Calculated properties

[PBE] inverse Heusler AlCoMn₂, (110) slab, 4.0 Å film: net spin moment = 2.13 μB per atom
[PBE] PbSnSeTe [P4/nmm, tetragonal], (100) slab, 4.4 Å film: VBM depth below vacuum = 4.61 eV
[PBEsol] In2SbAs [P-4m2]: cell parameter a = 4.454 Å, lattice parameter c = 6.326 Å
[vdW-DF] Bi₂Se (bismuth selenide) [P3̄m1, trigonal] (remark: doubtful): density of states within about 0.4 eV of the Fermi energy = 0.453 states/eV per atom
[PBEsol] ordered Hf₀.₅Zr₀.₅O₂ [P2₁, monoclinic], (001) slab, 5.2 Å film: specific surface energy = 2.60 J/m2
[RPBE] NbVO₅ (niobium vanadium oxide) [Cm, monoclinic], (010) slab, 5.6 Å film: VBM depth below vacuum = 6.20 eV
[PBEsol] In₂CS [P3m1, trigonal], As_C center, 1 in 9: cell parameter a = 3.841 Å, lattice parameter c = 6.646 Å, average distance from the dopant site to its 4 nearest neighbors = 2.597 Å, change in average atomic volume = 3.415 %
[revTPSS] MoTaCN [P6̄m2, hexagonal], B_C center, 12.5% B: density of states within about 0.4 eV of the Fermi energy = 0.443 states/eV per atom
[PBEsol] Nb₂Li₁₆N₈O [R3̄, rhombohedral], V_Li (q = 0) center (next to 5 Li, 3 N and 1 O), 27-atom cell: net spin magnetisation per cell = 1 μB, highest spin magnetic moment among all atomic sites = 0.159 μB
[PBEsol+D3] akimotoite (MgSiO₃), (0001) slab, 9.1 Å film: VBM depth below vacuum = 4.95 eV
[PBEsol] CuFeTi₂O₆ (copper iron titanium oxide) [R3, rhombohedral], V_Cu (q = 0) center, 40-atom cell, from the pure elements: energy of formation = 0.34 eV
[SevenNet-0+D3(BJ) (machine-learned potential)] MgSnO₂ (magnesium tin oxide) [Pm, monoclinic], Mg_Sn (q = 0) center (site 1 of 3), 24-atom cell, from the pure elements (remark: doubtful: it relaxed to a cell whose proportions differ from the given one's by over 8%): energy of formation = -1.93 eV
[GLLB-SC] ordered In₀.₇₅Al₀.₂₅P [P3m1, trigonal]: calculated E_g = 2.12 eV; vs measured: In0.75Al0.25P (alloy, P63mc): band gap 2.05 eV (nanostructure, 300 K, cathodoluminescence)
[PBE] LaNiZnSi [Cmmm]: heat of formation = -0.58 eV per atom
[optB86b-vdW] Ba2SrCaNb4O12 [I4/mmm]: density of states within about 0.4 eV of the Fermi energy = 0.248 states/eV per atom
[PBEsol] intermetallic Fe₂Co₃Ga [P4/mmm, tetragonal]: mean atomic volume = 11.3 Å³/atom
[HSE06@PBE] SnPbSSe [R3m, rhombohedral], (112̄0) slab, 6.4 Å film: calculated E_g = 0.84 eV
[PBE+D3(BJ)] InBiSe₂Te [R3m, rhombohedral], two-dimensional crystal, 2 layers: cleaving energy = 0.41 J/m2
[PBEsol] BaSi₂ (barium silicide) [P6/mmm, hexagonal], (112̄0) slab, 4.1 Å film: vacuum work function = 3.34 eV
[LDA] BNbO₄ [I4₁/amd, tetragonal], (110) slab, 4.4 Å film: VBM depth below vacuum = 8.11 eV
[PBE+D3(BJ)] Sb₂S₃ [C2/m, monoclinic], two-dimensional crystal, 2 layers: average nearest-neighbor distance = 2.508 Å, thickness between the outermost atoms = 15.62 Å, mean interlayer spacing ⟨d⟩ = 9.008 Å
[PBEsol] Al₃ScZnMgO₈ [R3m, rhombohedral] (remark: doubtful): directionally averaged hole effective mass (harmonic mean) = 1.676 m_e
[PBEsol] Pb₂CGe [R3m, rhombohedral], (112̄0) slab, 4.9 Å film: vacuum work function = 4.13 eV
[vdW-DF-C09] Sr2ZrTiO6 [I4/m], (100) surface, 11.4 Å film: VBM depth below vacuum = 5.95 eV